DFT results

PBEsol run on GeTiZr (P-62m, hexagonal) finished: volume = 18.2 Å³/atom
PBEsol run on Co3Ni4Pd (C2/m, monoclinic), at 10 GPa finished: volume = 10.5 Å³/atom
PBEsol run on CoIn2Sn (P6_3/mmc, hexagonal) finished: volume = 19.9 Å³/atom
vdW-DF2 run on Ba2CaF6 (I4/mmm, tetragonal) finished: volume = 17.5 Å³/atom
SevenNet-0 (machine-learned potential) run on hexagonal close-packed ruthenium metal finished: volume = 13.9 Å³/atom; vs measured: volume = 13.57 Å³/atom (diffraction)
PBEsol run on Pd7Al (I4/mmm) finished: volume = 14.4 Å³/atom
vdW-DF run on CdLaPS (R-3m, rhombohedral) finished: volume = 26.6 Å³/atom
CHGNet 0.3.0 (machine-learned potential) run on N2NiOSr3 (P4/mmm, tetragonal) finished: volume = 18.3 Å³/atom
r2SCAN run on AsGa5N3P (R3m, rhombohedral) finished: volume = 15.1 Å³/atom
LDA run on CsCl-type RuTi, +0.75% uniaxial strain along [111] finished: volume = 13.9 Å³/atom; vs measured: unstrained RuTi (Pm-3m): volume = 14.42 Å³/atom (diffraction)
r2SCAN run on As2In3LiS2 (P-4m2, tetragonal) finished: volume = 25.5 Å³/atom
HSE12 run on Cd4Ge3La4Si (C2, monoclinic) finished: volume = 25.7 Å³/atom
SCAN run on Mn4GaC2As (P-6m2), at 1.5 GPa finished: volume = 11.1 Å³/atom
r2SCAN run on AlHf3 (Pm-3n, cubic) finished: volume = 20.5 Å³/atom
PBEsol run on Cs2MoI3Br3 (P-3m1), -2% biaxial strain in the (0001) plane finished: volume = 35.7 Å³/atom
HSE06 run on alpha-elemental boron, +1.6% biaxial strain in the (11-20) plane finished: volume = 7.3 Å³/atom; vs measured: unstrained B (R-3m): volume = 7.32 Å³/atom (diffraction)
HSE06 run on Pb5HgS6 (C2/m), -1.6% biaxial strain in the (001) plane finished: volume = 25.3 Å³/atom
r2SCAN run on Br5ClCrCs2 (I4mm, tetragonal) finished: volume = 33.3 Å³/atom
PBEsol run on Cd2Ir3Ni3 (Pmmm, orthorhombic) finished: volume = 13.8 Å³/atom
PET-OMAD-S (machine-learned potential) run on HfAlNbN3 (P-3m1), P-3m1 order with 33% unlike pairs finished: volume = 10.2 Å³/atom
PET-OMAD-S+D3(BJ) (machine-learned potential) run on BeMgP4PbSn (Aem2, orthorhombic) finished: volume = 21.8 Å³/atom
EAM (force field) run on Al6Cu (C2/m, monoclinic) finished: volume = 15.2 Å³/atom
HSE06+D3(BJ) run on C5H6O2 (P2_1/c, monoclinic), at 1.5 GPa finished: volume = 8.0 Å³/atom; vs measured: C5H6O2 (P21/c) at ambient pressure: volume = 9.14 Å³/atom (163 K, diffraction)
SevenNet-l3i5 (machine-learned potential) run on AlInN3Sc (P3m1, trigonal) finished: volume = 13.7 Å³/atom
PBEsol run on PbS3Sn2 (Immm, orthorhombic) finished: volume = 24.3 Å³/atom
PBEsol run on V3CoGaTe8 (R3m) (remark: doubtful: the cell's symmetry or starting geometry may have kept it from a lower structure) finished: volume = 24.1 Å³/atom
PBEsol run on AuCoIn4La12 (P-62m, hexagonal) finished: volume = 29.7 Å³/atom
PET-OMat-S (machine-learned potential) run on aluminium sulphide (C2/c, monoclinic) finished: volume = 18.2 Å³/atom
rev-vdW-DF2 run on Ga5H9 (I4mm) (remark: doubtful: two programs disagree under rev-vdW-DF2) finished: volume = 16.4 Å³/atom
PBEsol run on Ga3InN3Sb (Cm, monoclinic), -1.2% biaxial strain in the (001) plane finished: volume = 18.3 Å³/atom
rSCAN run on IrO2 (Pa-3), at 20 GPa finished: volume = 9.3 Å³/atom; vs measured: IrO2 (P42/mnm) at ambient pressure: volume = 10.68 Å³/atom (diffraction)
rVV10 run on Hf2NbS8Sn (P2/m, monoclinic), +2% uniaxial strain along [001] finished: volume = 22.6 Å³/atom